Calculated properties

compound	space group	system	theory	remark	result	expt.
rhombohedral ZnGePAs	R3m	-	PBEsol	-	C33 132.7 GPa; C44 31.95 GPa; polycrystalline Poisson's ratio ν (Hill average) 0.276; longitudinal sound velocity vl (polycrystalline) 5.003 km/s; isotropic aggregate VS 2.784 km/s; elastic-constant Debye temperature TD 333.8 K	-
orthorhombic Al4Ga2P3As3	Pmm2	-	revTPSS	-	calculated energy band gap 1.33 eV	-
orthorhombic CoPtIrTi	Pmmm	-	PBEsol	-	density of states N(E) averaged over approximately EF ± 0.2 eV 0.625 states/eV per atom; Fermi-surface average of vF 3.984 10⁵ m/s; GH 168.7 GPa; Young's modulus (Voigt–Reuss–Hill average) 421.2 GPa; polycrystalline Poisson's ratio ν (Hill average) 0.248; longitudinal sound velocity vl (polycrystalline) 5.717 km/s	-
rhombohedral Lu2OSeF2	R-3m	(11-20)-plane biaxial strain: +1%	r2SCAN	-	minimum optical phonon frequency ω_min at the Γ point (imaginary modes negative) 50.51 cm^-1; mean clamped-ion dielectric constant 4.627; directionally averaged long-wavelength refractive index 2.151	-
monoclinic InAuCs2H6	Cm	-	HSE06	-	average electron effective mass 1.05 m₀	-
tetragonal Ba2As	I4/mmm	(100)-plane biaxial strain: +3%	MS-B86bl	-	density of states N(E) averaged over approximately EF ± 0.2 eV 0.522 states/eV per atom	-
chalcopyrite AlAgSe2	I-42d	uniaxial strain ε = -1% along [100]	r2SCAN+D4	-	atomic volume 24.3 A^3/atom	unstrained AlAgSe2 (I-42d): volume 23.83 Å³/atom (diffraction)
rhombohedral Ga2In3As2Sb3	R3m	-	PBEsol	-	minimum optical phonon frequency ω_min at the Γ point (imaginary modes negative) 27.19 cm^-1	-
Ti2RuNiAl2	P-6m2	-	RPA@r2SCAN	-	E_f -0.48 eV per atom	-
tetragonal Ga2ZnBaGe	I-4m2	-	r2SCAN	-	density ρ 6.210 g/cc; ⟨dNN⟩ 2.800 Å; lattice parameter a 4.574 Å; unit-cell parameter c 10.60 Å; mean bond length between the Ge site and its 4 nearest neighbours 2.656 Å	-
tetragonal HgZnCuBO4	I-4	-	MACE-MPA-0 (machine-learned potential)	-	E_f -1.28 eV per atom	-
tetragonal AlInP2	I-42d	(001)-plane biaxial strain: -3%	PET-OMat-S (machine-learned potential)	-	total energy per atom referenced to zero strain 14.60 meV/atom; mean in-plane stress σ∥ (positive = tensile) -3.458 GPa	-
hexagonal Zn2Sr2Sb2O	P63/mmc	-	HSE12s	-	calculated direct band gap 1.773 eV	-
trigonal NbTi5C3	P31m	-	PET-OMAD-S (machine-learned potential)	-	atomic volume 13.1 A^3/atom	-
orthorhombic Ni2RhCa2	Immm	-	PBEsol	-	density of states N(E) averaged over approximately EF ± 0.2 eV 0.646 states/eV per atom; GH 38.79 GPa; Young's modulus (Voigt–Reuss–Hill average) 101.1 GPa; Drude ħω_p (rms average over x, y and z) 3.421 eV; product of resistivity and electron mean free path, averaged over directions 20.23 10⁻¹⁶ Ω m²; polycrystalline Poisson's ratio ν (Hill average) 0.304	-
rhombohedral ZnHg3Se2Te2	R3m	-	r2SCAN+D4	-	atomic volume 30.3 A^3/atom	-
tetragonal FeMnGdSi2	I-4m2	-	r2SCAN	doubtful	atomic volume 16.0 A^3/atom	-
rhombohedral InPSnS	R3m	-	HSE06	-	calculated energy band gap 0.00 eV	-
Ti3Nb3Pt2	Pmm2	-	HSE06	-	atomic volume 16.4 A^3/atom	-
tetragonal Ag2BaSi2	I4/mmm	(110)-plane biaxial strain: +2%	r2SCAN	-	minimum optical phonon frequency ω_min at the Γ point (imaginary modes negative) 60.37 cm^-1	-
hexagonal Ta2SrPb3O9	P63/m	-	r2SCAN	-	E_f -2.39 eV per atom	-
orthorhombic CuIrMoW	Pmmm	-	HSE12	-	calculated energy band gap 0.00 eV	-
orthorhombic Cd2MgS2Se	Imm2	-	r2SCAN	-	calculated direct band gap 1.919 eV	-
TiNbCN	P4mm	-	LDA	doubtful: it includes the strain energy of another functional's geometry	E_f -1.30 eV per atom	-